First-principles data

crystal & symmetry & system & measured & theory & volume [Å3/atom] \\
\hline
In4AsSb3 & R3m & - & - & HSE12s & 33.3 \\
Rb2S2Te & Cmc21, No. 36 & ε_biax = +1% in the (001) plane & - & PET-OMAD-S+D3(BJ) (machine-learned potential) & 28.7 \\
ClILa2O2 & P4mm, No. 99 & - & - & r2SCAN & 23.3 \\
intermetallic Ir4Cu5Pd & P2/m, No. 10 & - & - & LDA & 12.7 \\
Cd4Se3Te & P3m1 & - & - & PET-MAD-S 1.6 (machine-learned potential) & 30.4 \\
intermetallic BaCa3Ag2 & P4mm, No. 99 & - & - & PBEsol & 31.8 \\
wurtzite CdO & P63mc, No. 186 & - & CdO (Fm-3m): volume = 12.95 Å³/atom (diffraction) & LDA & 15.7 \\
zinc-blende SiGe & F-43m & - & - & PBEsol & 21.2 \\